Calculated properties

formula; symmetry; case; theory; remark; theoretical bandgap [eV]; lab value
Ti2NbSe6; R-3, no. 148; -; optB88-vdW+SOC; -; 0.00; -
Al2SrC2; P-3m1, no. 164; +0.8% biaxial strain in the (0001) plane; DFT-HSE06; -; 1.15; -
V2AgPd5; I4/mmm; on the lattice of V2NiPd5; WC; -; 0.00; -
β-silver cadmium iodide; I-42m, no. 121; -; DFT-r2SCAN; -; 2.28; -
Hg3Mg2Se3Te2; R3m, no. 160; -; B3PW91; -; 0.34; -
TiNbGaAl; Pmmm; -; r2SCAN+SOC; -; 0.00; -
NaCdClBr2; P21/m; -; DFT-HSE06; -; 4.38; -
L12 Rh3Nb; -; -1% biaxial strain in the (111) plane; HISS; -; 0.00; -
AsSeBr; P21/m, no. 11; on the lattice of AsSeCl; HSE06+D3(BJ); -; 1.50; -
CuAg2Pt; Cmmm, no. 65; on the lattice of PtPd2Cu; DFT (LDA); -; 0.00; -
GaInNa2S4; I-42m, no. 121; -; TPSSh; -; 2.42; -
Sn3TiC4; P3m1, no. 156; -; DFT-HSE06; -; 1.50; -
FeGa2Te4; P-42m; -; DFT-HSE06; not the ground state; 0.92; -
ordered RuGe0.2Si0.8; P4/mmm, no. 123; -; LDA (VWN); -; 0.00; -
B20 PtAl; P213; -0.8% biaxial strain in the (111) plane; PBEsol+SOC; -; 0.00; unstrained PtAl (P213): band gap = 0 eV (a metal, no gap)
YLaO2; R-3m, no. 166; -; DFT-HSE06; -; 0.00; -
Sc4Y3N7; Immm; -; HISS; -; 1.53; -
Rb2CdF2Cl2; I4/mmm; -; DD-RSH-CAM+SOC; -; 8.03; -
Zr3Rh; Pm-3n; -; WC; -; 0.00; Zr3Rh (phase not stated): band gap = 0 eV (a metal, no gap)
Ga3Zr5HfO3; Cm, no. 8; -; DFT-r2SCAN; -; 0.00; -
Sr2GeSe4; Ama2; -; DFT-HSE06; -; 2.78; band gap = 2.0 eV (optical)
WSc; P4/nmm, no. 129; on the lattice of TiW; DFT-HSE06; -; 0.00; -
NbCoSi; P4/nmm; -; DFT-HSE06; -; 0.00; -
Pb2Au2La; I4/mmm, no. 139; -; DFT-PBEsol; -; 0.00; -